DFT results

compound & functional & calculated band-gap energy [eV] & experiment \\
\hline
MnP-type RhGe & HSE06 & 0.00 & band gap 0 eV (a metal, no gap) \\